First-principles data

Task: estimate the r²SCAN result for Ca7MgZr12O32 (Cm).
Answer: volume per atom 14 A^3/atom

Q: What does r²SCAN give for Sc2AsSe (I41/amd)?
A: The volume per atom is 20 A^3/atom.

Task: estimate the PBEsol result for Nb2CrB2 (P4/mbm).
Answer: volume per atom 11 A^3/atom

Q: What does r²SCAN give for L12 HfPt3 (Pm-3m)?
A: The volume per atom is 16 A^3/atom.
As measured, HfPt3 (P63/mmc) has a volume of 15.83 Å³/atom (diffraction).

Task: estimate the r²SCAN result for V64NiAl31C32 (P-6m2).
Answer: volume per atom 12 A^3/atom

Q: What does r2SCAN+rVV10 give for GdO3N (Aem2)?
A: The volume per atom is 13 A^3/atom.

Task: estimate the HSE06+D3 result for SnGeS3 (P21/c).
Answer: volume per atom 23 A^3/atom
As measured, SnGeS3 (P21/c) has a volume of 24.47 Å³/atom (diffraction).

Q: What does r²SCAN give for W2SmCsO8 (C2/c)?
A: The volume per atom is 14 A^3/atom.

Q: What does r²SCAN give for RuVP (Pnma)?
A: The volume per atom is 13 A^3/atom.

Q: What does r²SCAN give for IrSc6O12 (R-3)?
A: The volume per atom is 11 A^3/atom.

Task: estimate the r²SCAN result for CrV (Pm-3m) (spin-unpolarized).
Answer: volume per atom 12 A^3/atom

Task: estimate the r²SCAN result for Fe9Zr2Hf (P3m1).
Answer: volume per atom 14 A^3/atom

Task: estimate the r²SCAN result for Ni4La3Si4 (Immm).
Answer: volume per atom 18 A^3/atom

Q: What does r2SCAN+U give for FeMg14PbSi8O32 (P-1)?
A: The volume per atom is 11 A^3/atom.

Q: What does HSE06+D3 give for wurtzite aluminium antimonide (P63mc)?
A: The volume per atom is 28 A^3/atom.
Experiment gives AlSb (F-43m) a volume of 28.86 Å³/atom (diffraction).

Task: estimate the r²SCAN result for Rb2GeTe3O12 (R-3m).
Answer: volume per atom 14 A^3/atom